crystal, symmetry, system, theory, remark, result, experiment
GaAlBAs₃, P3m1, -, SOGGA11, -, calculated bandgap 0.2 eV, -
ordered Cd₀.₅Mg₀.₅S, Pmn2₁, -, HSEsol, -, calculated direct band gap 2.897 eV, -
hexagonal MoTe₂, -, +0.75% uniaxial deformation along [11̄00], HSE12s, -, calculated bandgap 1.0 eV, "unstrained MoTe2 (2H, P63/mmc): band gap 1.0 eV"
TiNbWAl, P4mm, at 2.5 GPa, r2SCAN, -, lowest q = 0 optical phonon frequency ν_opt (minus sign if imaginary) 156.2 cm^-1, -
AgPt intermetallic, P4/nmm, same cell size and shape as RuPt, HSE12, -, calculated bandgap 0.0 eV, -
Li₃SbS₄, P4̄3m, +1% equibiaxial strain in (001), PBEsol, doubtful, low-frequency dielectric constant 7, -
epsilon-Bi₂O₃, -, -, HSE06, -, calculated direct band gap 3.196 eV, "Bi2O3 (β, tetragonal, P-421c): band gap 2.58 eV"
ordered GeSe₀.₂₅Te₀.₇₅, Cmmm, -, HSE06, -, average volume per atom 25 A^3/atom, -
Rh₂CuGe (rhodium copper germanide), Fm3̄m, -, r2SCAN, -, a 5.932 angstrom; crystallographic density Dx 10.88 g/cm^3; average distance from each atom to its closest neighbor 2.569 angstrom, -
Sr₂Ca₂MgCdAs₂Sb₂, Cm, -, PET-OMat-S (machine-learned potential), -, "polycrystalline shear modulus in the Voigt-Reuss-Hill approximation 22.29 GPa; Young's modulus E in the Hill approximation 55.48 GPa; largest normal-mode wavenumber at the simulation cell's Brillouin-zone center 252.7 cm^-1; E_mix (ref. SrCaMgAsSb and SrCaCdAsSb, both Cmc21) 0.362 meV atom⁻¹; νH 0.244; longitudinal wave velocity of the polycrystalline aggregate 3.892 km/s", -
Mn₄FeNi₃ intermetallic, Fmm2, -, MEAM (force field), -, bulk modulus B0 156 GPa, -
MnSi₂ (manganese silicide), P6₂22, -, r2SCAN, -, crystallographic density Dx 5.363 g/cm^3; average distance from each atom to its closest neighbor 2.464 angstrom; a 4.322 angstrom; length of lattice vector c 6.380 angstrom; average nearest-neighbor distance at the 10-coordinate Mn site 2.483 angstrom, MnSi2 (phase not stated): density 5.24 g/cm³ (286 K)
PbCl2-type CdF₂, -, -, LDA, doubtful: it includes the strain energy of another functional's geometry, ΔHf -2.3 eV atom⁻¹, "CdF2 (Fm-3m): formation enthalpy -700 kJ/mol (298 K, thermochemical tables)"
Nb₄GeSiN₂, P6̄m2, -, PET-OMAD-S (machine-learned potential), -, bulk modulus B0 198 GPa, -
LaNiSi₂ (lanthanum nickel silicide), R3m, same cell size and shape as SrNiSi₂, r2SCAN, -, average distance from each atom to its closest neighbor 2.530 angstrom; average nearest-neighbor distance at the 11-coordinate La site 3.281 angstrom, -
Cd₆SSeTe₄, P3m1, -, Stillinger-Weber (force field), -, polycrystalline shear modulus in the Voigt-Reuss-Hill approximation 23.44 GPa; Young's modulus E in the Hill approximation 60.28 GPa; stiffness matrix element C11 79.34 GPa; stiffness matrix element C12 32.24 GPa; stiffness matrix element C13 28.63 GPa; stiffness matrix element C33 84.38 GPa, -